First-principles data

compound & space group & functional & volume [Å³/atom] & experimental value \\
\hline
berndtite (tin disulfide) & P-3m1 & r²SCAN+rVV10 & 23.1 & - \\
Cu2Pd3Te4 & P21/c & r²SCAN+rVV10 & 20.4 & - \\
hexagonal LaCuAl & P-62m & BEEF-vdW & 21.8 & - \\
trigonal MgAuInSe2 & P3m1 & r²SCAN+rVV10 & 26.6 & - \\
CrAgAl2 & P4/mmm & DFT (r2SCAN) & 15.5 & - \\
tetragonal vanadium dioxide (VO2) & I4/m & r²SCAN+U & 11.3 & VO2 (P21/c): volume 9.79 Å³/atom (diffraction) \\
Au2GeMoO6 & P21/m & DFT (r2SCAN) & 15.6 & - \\
monoclinic CuTiTeO5 & C2/m & r²SCAN+rVV10 & 11.8 & - \\
Mn5NiSi6 & P21 & DFT (r2SCAN) & 11.6 & - \\
ScMoFeRu3Ga2 & Cmme & DFT-PBEsol & 13.9 & - \\
MnPo2 & Pa-3 & r²SCAN+rVV10 & 30.0 & - \\
tetragonal TeO2F2 & I41md & DFT (r2SCAN) & 12.2 & - \\
Cr2Cd2C & P-3m1 & DFT-PBEsol & 13.5 & - \\
rhombohedral HfNbWFe3 & R3m & DFT (r2SCAN) & 14.9 & - \\
rhombohedral AlCr4O12 & R3c & r²SCAN+U & 14.7 & - \\
tetragonal Zn3FeO4 & P-4m2 & r²SCAN+U & 12.0 & - \\